First-principles data

PBEsol run on perovskite SrTiO3 with 1 Mg_Ti and 2 Nb_Ti substitutions in 8 formula units, most favorable arrangement found, cell and ions relaxed, space group P1, referred to pseudo-cubic axes a ≤ b ≤ c (remark: not checked against measurements; its symmetry isn't settled) finished: a-axis lattice constant = 3.906 Å, b-axis lattice constant = 3.907 Å, c-axis length = 3.964 Å, unit-cell volume per formula unit (V/Z) = 60.49 Å3, mean octahedron–anion–octahedron bond angle = 169.1 deg
r2SCAN+rVV10 run on vacancy-compensated Si-doped zinc-blende GaN (Si on 18.8% and vacancies on 6.25% of cation sites), stress-free, Ga36Si9N48 SQS supercell, one configuration (remark: not checked against measurements) finished: a-axis lattice constant = 4.419 Å
r2SCAN+rVV10 run on polar Pca2₁ phase of ZrO2 with 3.12 cat.% Ge, stress-free, Zr31GeO64 SQS supercell, one configuration (remark: not checked against measurements) finished: a-axis lattice constant = 5.281 Å, b lattice parameter = 5.051 Å, unit-cell parameter c = 5.076 Å
r2SCAN+rVV10 run on wurtzite AlN with Lu on 33.3% of the cation sites, stress-free, one quasi-random Al32Lu16N48 cell (remark: not checked against measurements) finished: a-axis lattice constant = 3.311 Å, unit-cell parameter c = 5.110 Å
PBEsol run on TiO2/SnO2 superlattice (anatase structure, (001) orientation), alternating 3 and 1 cation layers, stress-free, space group P-4m2, axes of the ideal anatase cell with a ≤ b (remark: not checked against measurements) finished: a-axis lattice constant = 3.806 Å, b-axis lattice constant = 3.806 Å, c-axis length = 9.914 Å, unit-cell volume per formula unit (V/Z) = 35.90 Å3
PBEsol run on polar orthorhombic (Pca21) ZrO2 with Gd on 6.25% of the cation sites and compensating vacancies on 1.56% of the O sites, (111) film at -1% biaxial strain, one quasi-random Zr30Gd2O63 cell (remark: not checked against measurements) finished: a-axis lattice constant = 5.235 Å, b lattice parameter = 5.057 Å, unit-cell parameter c = 5.112 Å
PBEsol run on polar Pca2₁ phase of HfO2 with 6.25 cat.% Ce, (001) film, biaxial strain ε = +2%, one quasi-random cation arrangement in a Hf30Ce2O64 cell (remark: not checked against measurements) finished: a-axis lattice constant = 5.352 Å, b lattice parameter = 5.146 Å, unit-cell parameter c = 5.009 Å
r2SCAN run on wurtzite ZnO with Mg on 50% of the cation sites, with the dopants filling whole columns along c, stress-free, Zn24Mg24O48 cell (remark: not checked against measurements) finished: a-axis lattice constant = 3.254 Å, unit-cell parameter c = 5.151 Å
r2SCAN+rVV10 run on perovskite SrTiO3 with 1 Zn_Ti and 2 Ta_Ti substitutions in 4 formula units, most favorable arrangement found, cell and ions relaxed, space group P1, referred to pseudo-cubic axes a ≤ b ≤ c (remark: not checked against measurements) finished: a-axis lattice constant = 3.962 Å, b-axis lattice constant = 3.963 Å, c-axis length = 3.979 Å, unit-cell volume per formula unit (V/Z) = 62.47 Å3, mean octahedron–anion–octahedron bond angle = 165.5 deg, maximum lattice angle deviation from 90° = 0.2 deg
LDA run on Y,Ti-codoped polar orthorhombic (Pca2_1) ZrO2 with Y on 6.25% and Ti on 3.12% of the cation sites and compensating vacancies on 1.56% of the O sites, stress-free, Zr29Y2TiO63 SQS supercell, one configuration (remark: not checked against measurements) finished: a-axis lattice constant = 5.206 Å, b lattice parameter = 5.035 Å, unit-cell parameter c = 5.055 Å
LDA run on (La + Mo)-doped rutile TiO2 (8-f.u. cell, Ti sites substituted with 2 La and 1 Mo), most stable configuration found, cell and ions fully relaxed, P1 symmetry, ideal rutile axes (a ≤ b) (remark: not checked against measurements; the rutile cell is partly reconstructed) finished: a-axis lattice constant = 4.945 Å, b-axis lattice constant = 4.974 Å, c-axis length = 3.217 Å, unit-cell volume per formula unit (V/Z) = 38.23 Å3, maximum lattice angle deviation from 90° = 10.9 deg
PBEsol run on B-substituted wurtzite GaN (4.17% cation-site substitution), (0001) film, biaxial strain ε = +3%, one quasi-random cation arrangement in a Ga46B2N48 cell (remark: not checked against measurements) finished: a-axis lattice constant = 3.251 Å, unit-cell parameter c = 5.071 Å
PBEsol run on In-substituted AlN in the layered hexagonal phase, kept flat, with In at 16.7% cation-site occupancy, stress-free, Al40In8N48 SQS supercell, one configuration (remark: not checked against measurements) finished: a-axis lattice constant = 3.366 Å, unit-cell parameter c = 4.333 Å
LDA run on HfO2 (polar orthorhombic, No. 29) doped with Nb on 6.25% of cation sites and N on 3.12% of anion sites, stress-free, Hf30Nb2O62N2 SQS supercell, one configuration (remark: not checked against measurements) finished: a-axis lattice constant = 5.180 Å, b lattice parameter = 4.968 Å, unit-cell parameter c = 4.996 Å
PBEsol run on h-AlN (layers fixed flat) with 16.7% Sc on the cation sublattice in fully substituted c-axis columns, Al40Sc8N48 periodic cell, no epitaxial constraint, relaxed lattice finished: a-axis lattice constant = 3.359 Å, unit-cell parameter c = 4.239 Å
r2SCAN+rVV10 run on zinc-doped cubic rocksalt Al0.75Sc0.25N (12.5% of cation sites) with a compensating nitrogen deficiency of 4.17% of the N sites, stress-free, Al30Sc12Zn6N46 SQS supercell, one configuration (remark: not checked against measurements) finished: a-axis lattice constant = 4.206 Å
r2SCAN run on HfSn (P213) (remark: the lattice has imaginary phonons at 295 K in one or more functionals) finished: cell parameter a = 5.643 Å [lab value: a = 5.594 Å (FeSi type (B20))]
r2SCAN+rVV10 run on (11-20)-oriented 180° wall in LiNb0.864Ta0.136O3 (R3c), the Y wall, one random arrangement of 220 sites finished: a (single domain) = 5.116 Å, single-domain lattice parameter c = 13.827 Å
r2SCAN+rVV10 run on rutile TiO2 with 1 Zr for Ti in 8 formula units, stress-free, space group C2/m, the ideal rutile cell's axes a ≤ b (remark: not checked against measurements) finished: a-axis lattice constant = 4.626 Å, b-axis lattice constant = 4.626 Å, c-axis length = 2.992 Å, unit-cell volume per formula unit (V/Z) = 32.01 Å3, maximum lattice angle deviation from 90° = 0.7 deg
HSE06 run on Al,Ge-codoped polar orthorhombic (Pca2_1) HfO2 with Al on 12.5% and Ge on 6.25% of the cation sites and compensating vacancies on 3.12% of the O sites, stress-free, Hf26Al4Ge2O62 SQS supercell, one configuration (remark: not checked against measurements; the polar phase is strongly distorted) finished: a-axis lattice constant = 5.239 Å, b lattice parameter = 4.993 Å, unit-cell parameter c = 5.007 Å
LDA run on ZrO2:Gd (Pca2₁, 6.25% cation-site substitution, 1.56% of O sites vacant for charge balance), stress-free, Zr30Gd2O63 SQS supercell, one configuration (remark: not checked against measurements) finished: a-axis lattice constant = 5.216 Å, b lattice parameter = 5.043 Å, unit-cell parameter c = 5.073 Å
PBEsol run on rutile cell of 16 TiO2 formula units with 4 Ti replaced with Al and 2 O atoms removed, lowest-energy configuration found, zero stress, space group C2/m, axes of the ideal rutile cell with a ≤ b (remark: not checked against measurements) finished: a-axis lattice constant = 4.561 Å, b-axis lattice constant = 4.579 Å, c-axis length = 2.923 Å, unit-cell volume per formula unit (V/Z) = 30.49 Å3, maximum lattice angle deviation from 90° = 3.0 deg
r2SCAN run on HfRuGe (P-62m) finished: cell parameter a = 6.711 Å, c-axis length = 3.735 Å [lab value: a = 6.715, c = 3.726 Å]
r2SCAN+rVV10 run on rutile TiO2 with 2 Ti replaced by Al and 1 oxygen vacancy in a supercell of 16 formula units, lowest arrangement found, (110) film at -1% biaxial strain, space group Fmm2, the ideal rutile cell's axes a ≤ b (remark: not checked against measurements; the rutile cell can't hold a distortion that may lower it; for one orientation of the dopants) finished: a-axis lattice constant = 4.561 Å, b-axis lattice constant = 4.561 Å, c-axis length = 2.911 Å, unit-cell volume per formula unit (V/Z) = 30.26 Å3, maximum lattice angle deviation from 90° = 2.0 deg